Calculated properties

1. trigonal In5AlP6 (space group P3m1, no. 156): optB88-vdW direction-averaged hole mass mh (harmonic mean) 0.194 m0
2. monoclinic K3BiSe4 (space group C2/m, no. 12), with the lattice vectors of Ag3BiSe4: HSE06 (remark: without LO-TO splitting) top zone-centre optical mode 356 cm-1
3. orthorhombic La2PdPtIn2Ga4 (space group C222, no. 21): HSE06 polycrystalline longitudinal elastic wave velocity vl 4.151 km/s, transverse elastic wave velocity in the polycrystal 2.248 km/s, Debye temperature from elastic constants 270.6 K
4. triclinic NaAlP2Se3S3 (space group P1, no. 1): rVV10 E_f -0.60 eV atom⁻¹
5. rhombohedral In2Ga2AlN5 (space group R3m, no. 160): mBJ theoretical bandgap 1.50 eV
6. monoclinic VIr (space group C2/m, no. 12): PBEsol theoretical bandgap 0.00 eV
7. rhombohedral Si5C3 (space group R3m, no. 160), +2% [0001] uniaxial strain, lateral dimensions fixed: Tersoff (force field) (remark: without LO-TO splitting) top zone-centre optical mode 1134 cm-1
8. trigonal Ba2MgAu (space group P3m1, no. 156): MACE-MPA-0 (machine-learned potential) minimum optical phonon frequency ω_min at the Γ point (imaginary modes negative) 36.84 cm-1
9. stannite Cu2CdGeTe4, +1.6% uniaxial strain parallel to [001]: LDA average volume per atom 27.7 Å³ per atom
10. tetragonal Ti2CoAl8 (space group P4/mmm, no. 123): r²SCAN basal-plane resistivity due to electron-phonon scattering at 300 K 14.49 μΩ·cm, phonon contribution to the c-axis resistivity at 300 K 36.22 μΩ·cm, EPC constant λ 0.322, average distance an electron travels between collisions at 300 K 10.45 nm
11. CaSWO6 (space group P3): PBEsol (remark: doubtful) direction-averaged hole mass mh (harmonic mean) 9.166 m0
12. tetragonal Nb3Pt4 (space group I4/mmm, no. 139): PBEsol theoretical bandgap 0.00 eV
13. Re4S3Se5 (space group P3m1): LDA average volume per atom 17.9 Å³ per atom
14. hexagonal Zr4InO2Se (space group P-6m2, no. 187): r2SCAN+rVV10 (remark: doubtful: it includes the strain energy of another functional's geometry) E_f -1.72 eV atom⁻¹
15. orthorhombic yttrium vanadate (space group Cmcm, no. 63): PBEsol K0 70 GPa [measured: YVO4 (I41/amd): bulk modulus = 130 GPa (powder, high-pressure X-ray diffraction in nitrogen)]
16. tetragonal Cu2HgPbTe4 (space group I-42m, no. 121): PBEsol average volume per atom 30.3 Å³ per atom